DFT results

orthorhombic LaCoGe₂ in Cmcm by DFT-r2SCAN => cell volume per atom 19.4 A^3/atom
monoclinic Zr₆Co₂N in P2₁/c, (011) surface, without spin polarization by DFT-r2SCAN => work function Φ 3.89 eV
cubic Sc₂OsPd in Fm3̄m, (311) surface by r2SCAN+rVV10 => surface energy σ 2.39 J/m2
tetragonal La₂MnPd₉ in P4/mmm by DFT-r2SCAN => bulk modulus 128 GPa
β-GaS in P63/mmc by Boltzmann equation in r2SCAN+rVV10 => off-diagonal fraction κ_OD/κ_L at 300 K (BTE, r2SCAN) 0.00 %, lattice thermal conductivity anisotropy ratio κ_max/κ_min at 300 K (BTE, r2SCAN) 13.44, κ_lat along the lowest-conductivity axis (T = 300 K, BTE, r²SCAN) 3.04 W/mK, r2SCAN BTE mode-averaged phonon linewidth normalized by frequency at 300 K 0.50 %, κ_l,avg (300 K, phonon BTE, r2SCAN) 28.22 W/mK [experimental value: thermal conductivity = 10 W/(m K) (single crystal, in the basal plane, 295 K, steady-state heat flow)]
monoclinic Fe₈Co₂Ga in C2/m, (601) surface by DFT-r2SCAN => surface energy σ 2.42 J/m2
monoclinic Ag₂ZnIn₂S₅ in Cm by DFT-r2SCAN => ΔE_f -0.64 eV/atom
cubic Sc₃SnB in Pm3̄m, (310) surface by DFT-r2SCAN => work function Φ 3.31 eV
Ni2TaAl in Fm-3m by revTPSS => net magnetization 0.00 μ_B/atom
orthorhombic CdAlBiTe in Pmn2₁, temperature: 300 by Boltzmann equation in r2SCAN+rVV10 => mean phonon thermal conductivity κ_ph at 300 K calculated using r2SCAN with van der Waals corrections 4.32 W/mK, κ_lat along the lowest-conductivity axis (T = 300 K, BTE, r²SCAN) 3.49 W/mK, lattice thermal conductivity anisotropy ratio κ_max/κ_min at 300 K (BTE, r2SCAN) 1.56, r2SCAN BTE mode-averaged phonon linewidth normalized by frequency at 300 K 1.20 %, off-diagonal fraction κ_OD/κ_L at 300 K (BTE, r2SCAN) 0.95 %
tetragonal AgCuAl₂Te₄ in I4̄ by DFT-r2SCAN => maximum phonon frequency ω_max at the Gamma point (no NAC) 320 1/cm, Raman shift of the strongest line from 120 to 400 cm⁻¹ 131 1/cm, absolute Raman efficiency of the dominant line in the 120–400 cm⁻¹ window 3662.1 10⁻⁹ per cm and steradian, area of the most intense Raman band in the 120–400 cm⁻¹ range as a percentage of the full-spectrum area 62 %, total Raman scattering efficiency in the 120–400 cm⁻¹ range (excluding LO modes) 5417.1 10⁻⁹ per cm and steradian
cubic NiRu₃Ga₄ in Im3̄m by r2SCAN+rVV10 => cell volume per atom 13.0 A^3/atom
tetragonal CaCu₂O₄ in I4₁/a, (211) surface by DFT-r2SCAN => valence band maximum below the vacuum level 5.61 eV
orthorhombic K₄ZnBi₂ in C222₁ by DFT-HSE06 => calculated lowest direct bandgap 0.91 eV
orthorhombic Sr₂AgCoN₂ in Pmmm by DFT-HSE06 => calculated lowest direct bandgap 1.45 eV
rhombohedral In₃Se₂S₂ in R3̄m by r2SCAN+rVV10 => cell volume per atom 23.7 A^3/atom
tetragonal TbCuOS in P4/nmm by DFT-r2SCAN => cell volume per atom 15.2 A^3/atom
cubic CdZn₃S₄ in P4̄3m by AMSET without the carriers' screening of phonons (r2SCAN's bands fitted to HSE06's, with spin-orbit coupling) => POP share of the total hole scattering rate at 900 K (pure crystal) 92 %, p-type power factor anisotropy at 900 K (AMSET, best-axis peak over worst-axis value at the same doping) 1.0, maximum p-type power factor along the best axis at 900 K from AMSET 22.7 μW/(cm K²), AMSET electrical conductivity at 900 K for a hole concentration of 10¹⁹ cm⁻³ 8 S/cm, μ_h (p = 10¹⁹ cm⁻³, 900 K, AMSET) 5 cm2/V·s
orthorhombic LaPt₂Si in Cmcm by DFT-r2SCAN => net magnetization 0.00 μ_B/atom
chalcopyrite BeGeAs₂, temperature: 300, mass of: Be, mass: 112.4 by Boltzmann equation in r2SCAN, with Be's mass set to 112.4 => Tr(κ_ph)/3 at T = 300 K from the phonon Boltzmann equation at the r2SCAN level, with one atomic species assigned a different mass 27.49 W/mK, maximum directional κ_L at 300 K from the r2SCAN phonon Boltzmann transport equation with one element's mass modified 27.78 W/mK, r2SCAN BTE phonon thermal conductivity κ_ph in the direction of poorest heat conduction at 300 K, with one element assigned a different mass 26.90 W/mK, κ_lat anisotropy ratio (max/min) at 300 K from the r2SCAN phonon BTE with mass substitution on a single element 1.03, mean phonon thermal conductivity of the isotopically pure crystal at 300 K from the Boltzmann transport equation in r2SCAN, with the mass of one element altered 27.84 W/mK, mean fractional linewidth ⟨Γ/ω⟩ at T = 300 K from the phonon BTE (r2SCAN, one element assigned a different mass) 0.50 %
paraelectric LiTaO₃ by B3LYP => net magnetization 0.00 μ_B/atom
NaYGeO4 in Pnma by DFT-r2SCAN => D_calc 4.27 g/cm3, ΔE vs. competing phases -39 meV atom⁻¹, cohesive energy 5.61 eV/atom [experimental value: NaYGeO4 (γ-Ca2SiO4 type, Pna21): density = 4.15 g/cm³ (single crystal, X-ray density, X-ray diffraction)]
monoclinic Rb₂Zn₂O₃ in P2₁/c by vdW-DF3-opt2 => D_calc 5.22 g/cm3, ΔE vs. competing phases 41 meV atom⁻¹
VIr5 in Cmmm by DFT-r2SCAN => shear modulus μ 224 GPa, Young modulus 555 GPa